fcc Ir / r²SCAN+rVV10 / V/N 14.2 Å3/atom; vs experimental value: volume = 14.15 Å³/atom (diffraction)
trigonal PbSiGe2 (P3m1), under biaxial strain of -3% in the (11-20) plane / PBE / V/N 26.5 Å3/atom
trigonal ordered ZnSe0.5Te0.5 (P3m1) / r²SCAN / V/N 25.6 Å3/atom
rock-salt SiC (Fm-3m), +1.2% uniaxial strain along [111] / PBE / V/N 8.4 Å3/atom; vs experimental value: unstrained SiC (R3m): volume = 10.33 Å³/atom (diffraction)